DFT results

* tetragonal chromium(III) arsenate (space group #109), start: r²SCAN: spin-polarised G₀W₀@r²SCAN (with PBE+U's spin-orbit coupling added) spin–orbit-corrected G₀W₀(r²SCAN) bandgap 1.47 eV, splitting between majority- and minority-spin CBMs in r²SCAN-based G0W0 with spin-orbit interaction 0.00 eV, position of the lowest empty d state relative to the CBM from r²SCAN-based G₀W₀ with spin-orbit coupling 1.45 eV
* rhombohedral LiCa$_3$ (space group #166): r²SCAN+rVV10 average volume per atom 37.8 Å^3/atom
* triclinic BiXeF$_7$ (space group #1): r²SCAN+D4 magnetic moment per atom 0.00 μB per atom
* orthorhombic KCaMnO$_4$ (space group #63): r²SCAN+U (remark: the magnetic order is undecided) largest local moment 1.52 μB, volume magnetization μ$_{0M}$ 0.00 T, magnetic energy difference ΔE = E$_{other}$ − E$_{FM}$ (lowest-energy other order) 0.0 meV per magnetic atom
* RbNiCl3 (space group Pm-3m): r²SCAN+U+rVV10 largest local moment 1.64 μB, volume magnetization μ$_{0M}$ 0.00 T, magnetic energy difference ΔE = E$_{other}$ − E$_{FM}$ (lowest-energy other order) -137 meV per magnetic atom [experiment: RbNiCl3 (P63/mmc): ordered moment 1.2 μB (for Ni, neutron diffraction)]
* tetragonal YBi$_2$O$_4$Cl (space group #123): DFT (r2SCAN) calculated minimum direct energy gap 2.16 eV
* tetragonal CaCu$_4$P$_2$ (space group #136): DFT (r2SCAN) magnetic moment per atom 0.00 μB per atom
* α-cesium fluorosulfite: DFT (r2SCAN) magnetic moment per atom 0.00 μB per atom
* Ba3SrCuO5 (space group Pmmn): DFT (r2SCAN) magnetic moment per atom 0.00 μB per atom
* FeThTe3 (space group Cmcm): DFT (r2SCAN) largest local moment 3.35 μB, volume magnetization μ$_{0M}$ 0.00 T, magnetic energy difference ΔE = E$_{other}$ − E$_{FM}$ (lowest-energy other order) -58 meV per magnetic atom
* tetragonal CsMg$_4$Bi$_3$ (space group #123): r²SCAN+rVV10 formation energy per atom -0.49 eV/atom
* Li2BaPb (space group Pmmn): DFT (r2SCAN) rigidity modulus 14.9 GPa, E-modulus 37 GPa
* orthorhombic rubidium lead tribromide (space group #62): r²SCAN+rVV10 average volume per atom 34.6 Å^3/atom
* MnNi2Be2 (space group P4/mmm): DFT (r2SCAN) average volume per atom 9.7 Å^3/atom
* tetragonal ScPt$_2$InAl (space group #136): DFT (r2SCAN) calculated bandgap energy 0.00 eV
* cubic nitrogen dioxide (space group #204): r²SCAN+rVV10 magnitude of the lattice energy 54.6 kJ/mol
* hexagonal Ba$_2$CaAl$_3$Si$_3$ (space group #187): DFT (r2SCAN) theoretical density 3.43 g/cc, decomposition energy ΔE$_d$ (compound minus competing phases) 1 meV atom⁻¹, E$_{coh}$ per atom 3.90 eV/atom, DOS at E$_F$ 0.40 per eV per atom
* orthorhombic GeOF$_2$ (space group #36): r²SCAN+rVV10 theoretical density 4.92 g/cc, decomposition energy ΔE$_d$ (compound minus competing phases) 42 meV atom⁻¹, E$_{coh}$ per atom 4.45 eV/atom
* cubic LiMgSn (space group #216): DFT-PBE formation energy per atom -0.17 eV/atom
* triclinic RuSi$_4$P$_4$ (space group #1): G₀W₀@r²SCAN, before the exciton one-shot GW bandgap before subtracting the exciton binding energy 1.97 eV
* monoclinic Bi$_2$ScGaO$_6$ (space group #6): r²SCAN+rVV10 formation energy per atom -2.15 eV/atom
* monoclinic BaGeBr$_4$ (space group #4): r²SCAN+rVV10 magnetic moment per atom 0.00 μB per atom
* NaBiO2 (space group C2/c): r²SCAN+rVV10 average volume per atom 15.1 Å^3/atom [experiment: volume 15.60 Å³/atom (diffraction)]
* tetragonal Sr$_3$CrRh$_2$O$_9$ (space group #123): DFT (r2SCAN) (remark: the magnetic order is undecided) magnetic moment per atom 0.03 μB per atom
* triclinic Na$_4$CuMn$_5$O$_{10}$ (space group #2): DFT (r2SCAN) largest local moment 3.26 μB, volume magnetization μ$_{0M}$ 0.00 T, magnetic energy difference ΔE = E$_{other}$ − E$_{FM}$ (lowest-energy other order) -70 meV per magnetic atom
* orthorhombic Pr$_2$SnS$_5$ (space group #55): G₀W₀@r²SCAN (remark: 4f levels left out) minimum over k of E$_c$(k) − E$_v$(k) in r2SCAN-based G0W0 0.82 eV, ΔE$_g$ (direct minus fundamental, G0W0 from r²SCAN) 0.13 eV
* trigonal AlMoCl$_6$ (space group #162): r²SCAN+rVV10 theoretical density 3.08 g/cc, decomposition energy ΔE$_d$ (compound minus competing phases) 2 meV atom⁻¹, E$_{coh}$ per atom 3.76 eV/atom
* MnTiWO6 (space group P42nm): r²SCAN+U average volume per atom 11.1 Å^3/atom
* rhombohedral CsH$_4$IF$_4$ (space group #146): DFT-PBE calculated bandgap energy 4.67 eV
* trigonal Tl$_2$Zr(BO$_3$)$_2$ (space group #147): r²SCAN+rVV10 magnetic moment per atom 0.00 μB per atom
* triclinic MnAl$_3$O$_6$ (space group #1): r²SCAN+U bulk modulus B 234 GPa
* L12 TiZn3 (space group Pm-3m), no spin: DFT (r2SCAN) rigidity modulus 36 GPa, E-modulus 98 GPa